## Ga$_{2}$Ge$_{2}$O$_{4}$(CO$_{3}$)$_{2}$(O$_{2}$) (space group C2, #5)
r²SCAN+rVV10 results
volume: 13.1 Å³/atom

## half-Heusler ScPdBi, (110) surface
r2SCAN results
surface energy: 1.13 J/m2

## Mg$_{3}$MoN$_{4}$ (space group P$\bar{1}$, #2)
r2SCAN results
density: 4.57 g/cm³
cohesive energy: 4.64 eV/atom

## Sr$_{3}$La$_{2}$Sb$_{4}$ (space group P2$_{1}$/c, #14)
r2SCAN results
theoretical least direct gap: 0.81 eV

## ZnGaBiSe (space group P3m1, #156)
r²SCAN+D4 results
bulk modulus: 51 GPa

## Ag$_{2}$ScInTe$_{4}$ (space group I$\bar{4}$, #82), (110) surface
r2SCAN results
surface energy: 0.29 J/m2

## FeNbTe2 (space group P3m1)
r2SCAN results
volume: 25.7 Å³/atom
expt.: FeNbTe2 (Pmna): volume 22.38 Å³/atom (diffraction)

## BaInAlSi (space group Amm2, #38)
r2SCAN results
formation energy: -0.37 eV/atom

## BaCo8RuSi4 (space group I4/mcm), (110) surface
r2SCAN results
work function: 2.93 eV

## Ho$_{2}$Cr$_{2}$O$_{7}$ (space group I4$_{1}$/a, #88)
r²SCAN+U results
density: 7.46 g/cm³
energy above competing phases: 38 meV/atom

## BaGa$_{4}$C$_{5}$ (space group P2$_{1}$/m, #11)
r²SCAN+rVV10 results
volume: 15.8 Å³/atom

## NaNbO$_{3}$ (space group Fd$\bar{3}$m, #227), compare: structure
PBEsol against the same structure relaxed again results
energy in PBEsol above the lower structure in its try's report: 107 meV per atom

## Hf$_{3}$MoN$_{6}$ (space group P2$_{1}$/c, #14)
r2SCAN results
formation energy: -1.28 eV/atom

## TlBaF$_{5}$ (space group Pnma, #62)
r²SCAN+rVV10 results
density: 7.14 g/cm³
energy above competing phases: 25 meV/atom
cohesive energy: 4.32 eV/atom

## NiB$_{8}$ (space group P$\bar{1}$, #2)
r2SCAN results
density: 3.62 g/cm³
cohesive energy: 5.99 eV/atom
states at Fermi level: 0.116 per eV per atom

## ScHfSi (space group P4/nmm, #129)
r2SCAN results
formation energy: -0.63 eV/atom

## SrPtAs$_{2}$O$_{5}$ (space group P2$_{1}$/c, #14)
r2SCAN results
formation energy: -1.68 eV/atom

## Ni2Al2O5 (space group C2/m)
r²SCAN+U results
volume: 9.3 Å³/atom

## GdCo (space group P6$_{3}$/mmc, #194), (10$\bar{1}$3) surface
r2SCAN results
surface energy: 1.37 J/m2

## Sn$_{2}$GeO$_{4}$ (space group I4/mcm, #140)
r²SCAN+rVV10 results
magnetic moment: 0.00 μB/atom

## Zn$_{2}$In$_{2}$Se$_{5}$ (space group Pc, #7)
r²SCAN+rVV10 results
magnetic moment: 0.00 μB/atom

## MoPt$_{3}$P$_{5}$ (space group P$\bar{3}$, #147)
r²SCAN+rVV10 results
largest atomic moment: 0.92 μB
magnetisation: 0.04 T
size of the spin polarisation at Fermi level: 10 %
lead of parallel spins over the best other order: 14 meV per magnetic atom

## Ca$_{2}$Fe$_{2}$O$_{7}$ (space group Fd$\bar{3}$m, #227)
r2SCAN results
formation energy: -1.98 eV/atom

## Cu$_{5}$Te$_{2}$F (space group P321, #150)
r²SCAN+rVV10 results
density: 6.82 g/cm³
energy above competing phases: 25 meV/atom
cohesive energy: 3.69 eV/atom
states at Fermi level: 0.04 per eV per atom

## BiInO3 (space group Pnma), (010) surface
r2SCAN results
surface energy: 0.90 J/m2

## NbB$_{6}$ (space group R$\bar{3}$m, #166)
r²SCAN, harmonic results
lowest optical phonon at Γ (negative if imaginary) by r2SCAN: 191 cm⁻¹
highest phonon at Γ without the LO shift by r2SCAN: 975 cm⁻¹
lowest phonon among the waves that double the cell (negative if imaginary) by r2SCAN: 126 cm⁻¹
most imaginary phonon (negative, or 0 if there is none) by r2SCAN: 0 cm⁻¹
top of the phonon spectrum by r2SCAN: 975 cm⁻¹
mean phonon frequency by r2SCAN: 585 cm⁻¹

## GeRu$_{2}$O$_{7}$ (space group P$\bar{1}$, #2)
r²SCAN+rVV10 results
remark: the magnetic order is undecided
magnetic moment: 0.20 μB/atom

## V$_{6}$MnSn (space group Pm$\bar{3}$, #200)
r2SCAN results
formation energy: -0.06 eV/atom

## Hf$_{3}$O (space group R$\bar{3}$c, #167)
PBEsol results
bulk modulus: 159 GPa

## NiScAlS4 (space group P2/c)
HSE06+D3 results
formation energy: -1.46 eV/atom

## Y$_{2}$RuO$_{5}$ (space group P4$_{2}$/m, #84)
r2SCAN results
volume: 13.3 Å³/atom

## Cu$_{3}$FeRh$_{4}$O$_{9}$ (space group P$\bar{6}$m2, #187)
r²SCAN+U+rVV10 results
net moment per magnetic atom with spins free to turn: 0.00 μB